DFT results

1. tetragonal ZnYBa in P4/mmm: PBEsol lowest ω_opt(Γ) (< 0 if imaginary) 40.09 1/cm
2. ScRh3B2 in P6/mmm: MS2 atomic volume 12.5 Å³ per atom
3. orthorhombic ordered Ge0.5Si0.5O2 in Cmmm: vdW-DF computed lowest direct band-gap energy E_dir 2.014 eV
4. orthorhombic Zn4SnSe5 in Imm2: PBEsol formation enthalpy -0.52 eV/atom
5. orthorhombic AgNiTi4 in Cmmm: SevenNet-0 (machine-learned potential) (remark: without LO-TO splitting) highest-frequency Γ mode without LO–TO splitting 242 1/cm
6. rutile NbO2 in P42/mnm, under an applied pressure of 2.5 GPa: r2SCAN average DOS within approximately ±0.2 eV of the Fermi level 0.462 states/eV per atom
7. tetragonal Pd2ZrSr in P4/mmm: r2SCAN (remark: doubtful) mean Fermi velocity ⟨v_F⟩ 4.249 10⁵ m/s
8. chalcopyrite MgSiAs2 in I-42d, biaxial ε_∥ = +3%, (001) plane: HSE06 computed band gap 1.56 eV; vs experimental value: unstrained MgSiAs2 (I-42d): band gap 1.83 eV
9. SrLaPt2Ga2 in P-3m1: HSE06 (remark: without LO-TO splitting) highest-frequency Γ mode without LO–TO splitting 187 1/cm
10. orthorhombic HgMg3SSe3 in Amm2: DD-PBE0 computed band gap 2.51 eV
11. rhombohedral ordered AgAl0.5In0.5 in R3m: PET-MAD-S 1.6 (machine-learned potential) elastic tensor component C44 13.51 GPa, Hill-averaged Poisson ratio 0.361, longitudinal wave speed c_L in a polycrystal 3.546 km/s, shear sound speed (polycrystalline) 1.653 km/s, elastic-constant Debye temperature T_D 204.6 K
12. TaCu2 in P6/mmm: HSE06 computed band gap 0.00 eV
13. cubic Pd3VSe4 in P-43m: HSE06 (remark: without LO-TO splitting) highest-frequency Γ mode without LO–TO splitting 355 1/cm
14. hexagonal AlKO2 in P63/mmc: RPA@r²SCAN formation enthalpy -2.69 eV/atom; vs experimental value: AlKO2 (Pbca): formation enthalpy -1141 kJ/mol (298 K)
15. tetragonal Rh2WMg in P4/mmm: LDA (VWN) average DOS within approximately ±0.2 eV of the Fermi level 0.606 states/eV per atom, mean Fermi velocity ⟨v_F⟩ 5.613 10⁵ m/s
16. tetragonal Na2Cs2STe in P4mm: PBEsol atomic volume 34.1 Å³ per atom